Task: estimate the r2SCAN+rVV10 result for C12H14Br2SiZr in C2/c.
Answer: atomic volume 11.5 Å³/atom

Q: What does r2SCAN give for Ag2Mg2SeO6 in C2/m?
A: The atomic volume is 12.8 Å³/atom.

Task: estimate the r2SCAN+rVV10 result for C9H10N3O9Sm in P-1.
Answer: atomic volume 10.0 Å³/atom

Task: estimate the r2SCAN+rVV10 result for CuNpBr6 in C2.
Answer: atomic volume 31.9 Å³/atom

Task: estimate the r2SCAN result for CaNiAl3 in Pnma.
Answer: atomic volume 17.8 Å³/atom

Task: estimate the r2SCAN+rVV10 result for La6GeAs2Te3 in C2/m.
Answer: atomic volume 31.8 Å³/atom

Q: What does r2SCAN give for ZrRh4Si2 in Pnma?
A: The atomic volume is 14.2 Å³/atom.

Q: What does r2SCAN+rVV10 give for Rb2GeSe3 in C2/m?
A: The atomic volume is 33.5 Å³/atom.
Experiment gives Rb2GeSe3 (C2/m) a volume of 33.99 Å³/atom (diffraction).

Task: estimate the r2SCAN+rVV10 result for K3Mn2USe6 in C2/m.
Answer: atomic volume 26.3 Å³/atom

Task: estimate the r2SCAN+rVV10 result for Li2CaUTe4 in P2/m.
Answer: atomic volume 29.1 Å³/atom

Task: estimate the r2SCAN+U result for Rb3Zn2VF9 in P-3m1.
Answer: atomic volume 14.1 Å³/atom

Q: What does r2SCAN give for Mg5Zn2Sn in I4/mcm?
A: The atomic volume is 20.9 Å³/atom.

Task: estimate the r2SCAN+rVV10 result for RbHg2Br5 in P2_1/m.
Answer: atomic volume 33.3 Å³/atom

Task: estimate the r2SCAN result for La6Cu2C in P21/c.
Answer: atomic volume 28.8 Å³/atom

Q: What does r2SCAN+rVV10 give for CuTi2Te4 in Fd-3m?
A: The atomic volume is 25.8 Å³/atom.

Task: estimate the r2SCAN+rVV10 result for CuSO4·3H2O in Cc.
Answer: atomic volume 8.6 Å³/atom
When it is measured, the volume is 8.85 Å³/atom (diffraction).

Task: estimate the r2SCAN+rVV10 result for α-K2Hg3Sn2S8.
Answer: atomic volume 27.1 Å³/atom
Experimentally, it has a volume of 27.20 Å³/atom (293 K, diffraction).

Q: What does r2SCAN give for ZrMnSb in Pnma?
A: The atomic volume is 19.7 Å³/atom.

Q: What does r2SCAN give for Y3MnS6 in Cmc2_1?
A: The atomic volume is 22.9 Å³/atom.

Task: estimate the r2SCAN result for RhPtAuIn in F-43m.
Answer: atomic volume 16.5 Å³/atom

Q: What does r2SCAN give for Pr(SO4)Cl in P21/c?
A: The atomic volume is 15.2 Å³/atom.

Q: What does r2SCAN+U+rVV10 give for KBaCrCl6 in P-31c?
A: The atomic volume is 29.1 Å³/atom.

Task: estimate the r2SCAN+rVV10 result for Rb2NpS3 in C2/m.
Answer: atomic volume 29.5 Å³/atom

Q: What does r2SCAN+rVV10 give for Ca3SnBr8 in R-3m?
A: The atomic volume is 32.6 Å³/atom.